Crystal; Space group; Case; Method; Remark; Result; observed
In6N2P3Sb; No. 6; -; PBEsol; -; enthalpy of formation 0.03 eV atom⁻¹; -
LiScPdNi; No. 216; at the lattice parameters of MgScPdNi; PBEsol; -; "nearest-neighbor distance averaged over all atoms 2.724 angstrom; Li-site bond length averaged over the 8 nearest neighbours 2.724 angstrom"; -
Mg3WO6; No. 146; -; r²SCAN; -; "directionally averaged hole effective mass (harmonic mean) 1.937 m0; arithmetic mean of the Voigt and Reuss shear moduli 87.76 GPa; polycrystalline Young's modulus (Hill) 223.0 GPa; C11 297.8 GPa; C12 117.1 GPa"; -
CdHg3Se2Te2; No. 160; under 2 GPa; PBEsol; -; average volume per atom 30.2 Å^3/atom; -
AgSbSe; Pnma; -; r²SCAN; -; calculated band gap 0.16 eV; -
Si3C4; C2/m; -; GFN1-xTB (tight binding); -; electron effective mass m* 0.65 m0; -
CsRbNaYCl6; No. 216; -; GW (G0W0 from PBE); -; calculated band gap 7.69 eV; -
Ga4Al3As7; No. 5; C2 site ordering, fraction of unlike pairs = 62%; GFN1-xTB (tight binding); -; θD from the mean sound velocity 294.6 K; -
Ca2Sc3O6; No. 12; -; PBEsol; -; bulk modulus 133 GPa; -
Y2GaAlN4; C2/m; -; PBEsol; -; average volume per atom 11.5 Å^3/atom; -
cubic strontium stannate; -; biaxial ε∥ = +1.5%, (111) plane; BLYP+D3(BJ); -; average volume per atom 14.3 Å^3/atom; unstrained SrSnO3 (Pnma): volume = 13.07 Å³/atom (diffraction)
Mn4Fe3Ni; No. 115; -; r²SCAN; -; magnetization M 2.41 μ_B/atom; -
Fe3GaTl2; No. 123; -; LDA; -; "C44 42.03 GPa; largest local magnetic moment (spin contribution) 2.231 μB; magnetocrystalline anisotropy energy (positive for an easy axis) -0.283 meV per atom; uniaxial magnetocrystalline anisotropy constant Ku (positive for easy axis) -3.087 MJ/m³; orbital moment of the most magnetic element 0.100 μB; Hill-averaged Poisson ratio 0.358"; -
Pb3CdSnS5; R3m; -; r²SCAN; doubtful; electron effective mass m* 0.19 m0; -
1T-niobium disulfide; -; uniaxial strain ∥ [1-100]: -2.4%; rev-vdW-DF2; -; average volume per atom 18.6 Å^3/atom; -
Cs2Sr2PAs; P4mm; -0.75% biaxial strain in the (001) plane; WC; -; calculated band gap 1.06 eV; -
HfCoNiSi2; Cccm; -; PBEsol; -; average volume per atom 13.1 Å^3/atom; -
Y2Ga2Ti2N; I4/mmm; -; r²SCAN; -; density of states N(E) averaged over approximately EF ± 0.2 eV 0.801 states/eV per atom; -
AgH4WNSe4; I-4; -; PET-OMAD-S+D3(BJ) (machine-learned potential); -; average volume per atom 16.4 Å^3/atom; -
Cd4SSe2Te; No. 25; under 2 GPa; mBJ; -; directionally averaged hole effective mass (harmonic mean) 0.606 m0; -
Mg2ScNbO6; No. 225; -; LDA; -; calculated Eg (direct) 1.179 eV; -
ScHfIrCo; F-43m; +2% biaxial strain in the (110) plane; PBEsol; -; average volume per atom 16.2 Å^3/atom; -
scandium trihydride; No. 167; under 10 GPa; r²SCAN; -; "unit-cell parameter a 4.005 angstrom; c lattice constant 15.02 angstrom; density 2.292 g cm⁻³; nearest-neighbor distance averaged over all atoms 1.893 angstrom"; -
LuAgMo2O8; P-3m1; -; PBEsol; -; static dielectric constant ε0 9.8; -